formula & space group & case & observed & functional & result \\
\hline
GeSi$_{6}$C & Amm2, orthorhombic & P dopant on a Si site (next to 1 C), 1 of 24 replaced & - & DFT (r2SCAN) & a-axis lattice constant 3.677 Å; unit-cell parameter b 7.404 Å; lattice constant c 10.37 Å; ⟨d$_{NN}$⟩ at the dopant site 1.983 Å; atomic volume change ΔΩ/Ω$_{0}$ -0.324 % \\
Au$_{4}$LaBa & - & (11$\bar{2}$0) slab, slab thickness of about 7 Å, surface indexed in the ordered cell & - & DFT-PBEsol & a-axis lattice constant 7.794 Å; unit-cell parameter b 8.244 Å; average nearest-neighbor distance 2.930 Å; thickness between the outermost atoms 4.817 Å \\
SnZrSr$_{2}$O$_{6}$ & P2$_{1}$/c, monoclinic & - & - & DFT (r2SCAN) & a-axis lattice constant 5.760 Å; unit-cell parameter b 5.783 Å; lattice constant c 9.976 Å \\
Pd$_{3}$S & Cmcm, orthorhombic & - & - & DFT (r2SCAN) & a-axis lattice constant 7.360 Å; unit-cell parameter b 5.351 Å; lattice constant c 6.411 Å \\
chalcopyrite zinc tin phosphide & - & Pd dopant on a Sn site, 1 of 8 replaced & - & DFT (r2SCAN) & a-axis lattice constant 5.651 Å; lattice constant c 11.09 Å; mean distance between the dopant and its 4 nearest neighbours 2.340 Å; atomic volume change ΔΩ/Ω$_{0}$ -2.091 % \\
V & Im-3m & W substituting for V, 1 in 32 & - & DFT (r2SCAN) & a-axis lattice constant 2.992 Å; mean distance between the dopant and its 8 nearest neighbours 2.613 Å; atomic volume change ΔΩ/Ω$_{0}$ 0.597 % \\
Pt$_{2}$PdSb$_{2}$ & R$\bar{3}$m, rhombohedral & - & - & DFT (r2SCAN) & a-axis lattice constant 4.028 Å; lattice constant c 21.28 Å; ρ 12.33 g cm⁻³; average nearest-neighbor distance 2.654 Å; shortest nearest-neighbor distance 2.620 Å \\
Sr2Pd3AgBi4 & P-4m2 & - & - & DFT (r2SCAN) & a-axis lattice constant 4.813 Å; lattice constant c 11.30 Å \\
AgPd$_{4}$ & Immm, orthorhombic & - & - & DFT (r2SCAN) & a-axis lattice constant 2.779 Å; unit-cell parameter b 3.964 Å; lattice constant c 13.94 Å; ρ 11.54 g cm⁻³; average nearest-neighbor distance 2.749 Å; shortest nearest-neighbor distance 2.742 Å \\
HgMgSi$_{2}$As$_{4}$ & Ama2, orthorhombic & - & - & DFT-PBEsol & a-axis lattice constant 8.249 Å; unit-cell parameter b 8.306 Å; lattice constant c 11.16 Å; ρ 5.045 g cm⁻³; average nearest-neighbor distance 2.398 Å; average nearest-neighbor distance around Hg (CN = 4) 2.650 Å \\
Ru$_{2}$Si & Pnma, orthorhombic & - & density = 9.75 g/cm³ (orthorhombic) & DFT (r2SCAN) & a-axis lattice constant 5.263 Å; unit-cell parameter b 4.004 Å; lattice constant c 7.395 Å; ρ 9.814 g cm⁻³; average nearest-neighbor distance 2.442 Å; shortest nearest-neighbor distance 2.439 Å \\
TaMo2RuGe8 & Pm & - & - & DFT (r2SCAN) & a-axis lattice constant 6.331 Å; unit-cell parameter b 3.512 Å; lattice constant c 8.545 Å \\
Ga$_{3}$N$_{2}$P & Cm, monoclinic & S dopant on a N site (site 3 of 4), 1 of 12 replaced & - & DFT (r2SCAN) & a-axis lattice constant 12.80 Å; unit-cell parameter b 3.459 Å; lattice constant c 8.155 Å; mean distance between the dopant and its 4 nearest neighbours 2.346 Å; atomic volume change ΔΩ/Ω$_{0}$ 3.987 % \\
K3PdH5 & P4/mbm & Sr substituting for K (10-fold site), 1 in 12 & - & DFT (r2SCAN) & a-axis lattice constant 7.306 Å; lattice constant c 5.791 Å; mean distance between the dopant and its 10 nearest neighbours 2.763 Å; atomic volume change ΔΩ/Ω$_{0}$ -0.986 % \\
W3Mo5 & Pmm2 & Cr substituting for Mo (site 4 of 5), 20% Cr & - & DFT (r2SCAN) & a-axis lattice constant 3.127 Å; unit-cell parameter b 4.419 Å; lattice constant c 8.832 Å; mean distance between the dopant and its 8 nearest neighbours 2.683 Å; atomic volume change ΔΩ/Ω$_{0}$ -3.068 % \\
L12-ordered Pt$_{3}$Cr & - & - & a = 3.873 Å (diffraction) & DFT (r2SCAN) & a-axis lattice constant 3.896 Å \\
CaW2B6 & Immm & - & - & DFT (r2SCAN) & a-axis lattice constant 3.092 Å; unit-cell parameter b 7.106 Å; lattice constant c 8.512 Å \\
CdI2-type palladium ditelluride & - & Pt dopant on a Pd site, 1 of 9 replaced & - & DFT (r2SCAN) & a-axis lattice constant 4.069 Å; lattice constant c 5.242 Å; mean distance between the dopant and its 6 nearest neighbours 2.699 Å; atomic volume change ΔΩ/Ω$_{0}$ 0.340 % \\
AlPd$_{5}$Y & P4/mmm, tetragonal & Ag dopant on a Pd site (12-fold site), 1 of 20 replaced & - & DFT (r2SCAN) & a-axis lattice constant 4.104 Å; lattice constant c 7.003 Å; mean distance between the dopant and its 12 nearest neighbours 2.917 Å; atomic volume change ΔΩ/Ω$_{0}$ 0.465 % \\
Al$_{4}$Rh$_{5}$Zr & - & (101) slab, slab thickness of about 9 Å, surface indexed in the ordered cell & - & DFT-PBEsol & a-axis lattice constant 2.955 Å; unit-cell parameter b 16.21 Å; average nearest-neighbor distance 2.506 Å; thickness between the outermost atoms 8.050 Å \\
PuH3 & P-3m1 & - & - & DFT-PBEsol & a-axis lattice constant 3.659 Å; lattice constant c 6.518 Å \\
copper germanium selenide (Cu$_{2}$GeSe$_{3}$) & P31m, trigonal & - & - & DFT (r2SCAN) & a-axis lattice constant 6.829 Å; lattice constant c 6.478 Å \\
Al$_{2}$PSb & Pmc2$_{1}$, orthorhombic & Zn dopant on an Al site (site 2 of 2), 1 of 16 replaced & - & DFT (r2SCAN) & a-axis lattice constant 4.033 Å; unit-cell parameter b 7.174 Å; lattice constant c 6.782 Å; mean distance between the dopant and its 4 nearest neighbours 2.521 Å; atomic volume change ΔΩ/Ω$_{0}$ -0.387 % \\
Mo$_{9}$W & P4/mmm, tetragonal & - & - & DFT (r2SCAN) & a-axis lattice constant 3.154 Å; lattice constant c 15.74 Å \\